Q: What does r2SCAN meta-GGA give for TiSn (Pnma)?
A: The volume is 20.2 Å³ per atom.

Q: What does PET-OMat-S (machine-learned potential) give for Cd4MgZnSe5Te (Cm)?
A: The volume is 29.4 Å³ per atom.

Q: What does DFT (PBEsol) give for Ni2PdSn (P4/mmm)?
A: The volume is 13.6 Å³ per atom.

Q: What does vdW-DF2 give for Li4BaN2 (I41/amd)?
A: The volume is 15.5 Å³ per atom.

Q: What does B3PW91 give for chalcopyrite silver selenogallate (under an applied pressure of 6 GPa)?
A: The volume is 23.1 Å³ per atom.
Measurements on AgGaSe2 (I-42d) at ambient pressure find a volume of 24.42 Å³/atom (diffraction).

Q: What does HSE06 hybrid DFT give for HfTiNi2Ge2 (R3m)?
A: The volume is 15.6 Å³ per atom.

Task: estimate the TM result for triberyllium dinitride (P63/mmc) ((0001) plane strained biaxially by +2.4%).
Answer: volume 7.0 Å³ per atom
As measured, unstrained Be3N2 (Ia-3) has a volume of 6.75 Å³/atom (diffraction).

Q: What does HSEsol give for CaYAg2Ge2 (P-3m1)?
A: The volume is 21.2 Å³ per atom.

Task: estimate the MACE-MPA-0 (machine-learned potential) result for L12 Ni3Fe (Pm-3m) ((001) plane strained biaxially by -1.2%).
Answer: volume 11.0 Å³ per atom
When unstrained Ni3Fe (Pm-3m) is measured, the volume is 11.14 Å³/atom (diffraction).

Task: estimate the EAM (force field) result for Pt2Ag3 (R-3m).
Answer: volume 15.6 Å³ per atom

Q: What does mBEEF give for V2PdN (P63/mmc)?
A: The volume is 11.4 Å³ per atom.

Task: estimate the r2SCAN+D3(BJ)-ATM result for CsCuPo (P4/nmm).
Answer: volume 33.7 Å³ per atom

Q: What does DFT (PBEsol) give for Cs2Pd2PtSe4 (Fmmm)?
A: The volume is 28.4 Å³ per atom.

Task: estimate the DFT-LDA result for alpha-titanium (under uniaxial strain of +0.5% in the [11-20] direction).
Answer: volume 16.2 Å³ per atom
Experiment gives unstrained Ti (P63/mmc) a volume of 17.64 Å³/atom (diffraction).

Task: estimate the CAM-B3LYP result for KSrBiBr6 (P312).
Answer: volume 40.9 Å³ per atom

Q: What does DFT (PBEsol) give for B19 MoIr (under uniaxial strain of -2% in the [001] direction)?
A: The volume is 14.4 Å³ per atom.
Measurements on unstrained MoIr (Pmma) find a volume of 14.64 Å³/atom (diffraction).

Task: estimate the WC result for Cd5PbSSe5 (R3).
Answer: volume 28.3 Å³ per atom

Task: estimate the MACE-MPA-0+D3(BJ) (machine-learned potential) result for Ag2In2SeSTe2 (P1).
Answer: volume 29.5 Å³ per atom

Task: estimate the SevenNet-l3i5 (machine-learned potential) result for MgHgZnCdTe4 (Cm) (-2% biaxial strain in the (010) plane).
Answer: volume 33.8 Å³ per atom

Q: What does HSE06 hybrid DFT give for C14 zirconium dialuminide (P63/mmc)?
A: The volume is 17.5 Å³ per atom.

Task: estimate the DFT (PBEsol) result for half-Heusler TiPtGe (F-43m) (-0.75% uniaxial strain along [110]).
Answer: volume 17.2 Å³ per atom

Task: estimate the mBEEF result for Ba2ScBiO6 (R-3).
Answer: volume 15.0 Å³ per atom

Q: What does DFT (PBEsol) give for MgCd2Zn2O5 (R3m)?
A: The volume is 13.4 Å³ per atom.

Q: What does MS1 give for CaZnSi2N4 (I-4)?
A: The volume is 11.4 Å³ per atom.

Q: What does MS0 give for Sc3As2S (P-3m1) (+3.6% biaxial strain in the (0001) plane)?
A: The volume is 20.7 Å³ per atom.

Task: estimate the MS1 result for InSn3 (I4/mmm).
Answer: volume 26.4 Å³ per atom

Task: estimate the r2SCAN+rVV10 result for Hf2SnPtS8 (P3m1).
Answer: volume 21.6 Å³ per atom

Task: estimate the DFT-LDA result for In2AlAs3 (P3m1).
Answer: volume 25.5 Å³ per atom

Task: estimate the r2SCAN meta-GGA result for NiRu3 (C2/m).
Answer: volume 12.9 Å³ per atom

Q: What does PET-OMAD-S (machine-learned potential) give for VTaSi (P4/nmm)?
A: The volume is 15.2 Å³ per atom.

Task: estimate the optB88-vdW result for CaHOF (R3m) ((0001) plane strained biaxially by +0.8%).
Answer: volume 14.0 Å³ per atom

Q: What does vdW-DF-cx give for SnPbGe4 (Imm2)?
A: The volume is 28.5 Å³ per atom.